Within MACE-MPA-0 (machine-learned potential), a 2D sheet of WTiSe₄ (remark: without LO-TO splitting) is found to have a highest Γ-point phonon frequency of 312 1/cm.
hcp tin in P6₃/mmc was studied in PBEsol (remark: without LO-TO splitting), where its highest Γ-point phonon frequency equals 108 1/cm. Experiment gives Sn (β-Sn, I41/amd) a highest zone-centre phonon of 126.6 cm⁻¹ (Γ5 mode, zero-pressure value of fit to pressure data, Raman spectroscopy).
fluorite cadmium fluoride in Fm-3m was studied in PBE (remark: without LO-TO splitting), where its highest Γ-point phonon frequency equals 287 1/cm. Experiment gives CdF2 (Fm-3m) a highest zone-centre phonon of 315 cm⁻¹ (300 K, Raman scattering).
Within PBEsol, RbLuAsI in R3m (remark: without LO-TO splitting) is found to have a highest Γ-point phonon frequency of 171 1/cm.
Within Stillinger-Weber (force field), rhombohedral Hg₅Se₂Te₃ in R3m (+1% (001) biaxial strain) (remark: without LO-TO splitting) is found to have a highest Γ-point phonon frequency of 202 1/cm.
A sheet of GeS was studied in PET-OMat-S (machine-learned potential) (remark: without LO-TO splitting), where its highest Γ-point phonon frequency equals 329 1/cm.
B2 NiMn (+1% (001) biaxial strain) was studied in PET-OMat-S (machine-learned potential) (remark: without LO-TO splitting), where its highest Γ-point phonon frequency equals 241 1/cm.
rhombohedral Sr₂SiCO₆ in R32 ((0001)-plane biaxial strain: +3%, cell clamped out of plane) was studied in PBE (remark: without LO-TO splitting), where its highest Γ-point phonon frequency equals 1320 1/cm.
Within MACE-MPA-0 (machine-learned potential), trigonal GaAlNP in P3m1 (remark: without LO-TO splitting) is found to have a highest Γ-point phonon frequency of 516 1/cm.
Within LDA, rhombohedral CdZnSeTe in R3m (-1.2% (10-10) biaxial strain) (remark: without LO-TO splitting) is found to have a highest Γ-point phonon frequency of 196 1/cm.
A sheet of GaSBr (+1% biaxial strain in its plane) was studied in PBEsol (remark: without LO-TO splitting), where its highest Γ-point phonon frequency equals 330 1/cm.
Within PBE, a 2D sheet of In₂TeSe (in-plane ε_xx = ε_yy = +2.25%) (remark: without LO-TO splitting) is found to have a highest Γ-point phonon frequency of 200 1/cm.
rhombohedral HfSnO₄ in R-3m (external pressure of 2.5 GPa) was studied in PBEsol (remark: without LO-TO splitting), where its highest Γ-point phonon frequency equals 566 1/cm.
rhombohedral SiGe₉ in R3m was studied in GFN1-xTB (tight binding) (remark: without LO-TO splitting), where its highest Γ-point phonon frequency equals 312 1/cm.
A 2D sheet of GaS (gallium(II) sulfide) (+0.8% in-plane uniaxial strain perpendicular to the shortest lattice vector) was studied in PET-OMat-S (machine-learned potential) (remark: without LO-TO splitting), where its highest Γ-point phonon frequency equals 344 1/cm.
A 2D sheet of GeSnS₄ was studied in PBEsol (remark: without LO-TO splitting), where its highest Γ-point phonon frequency equals 385 1/cm.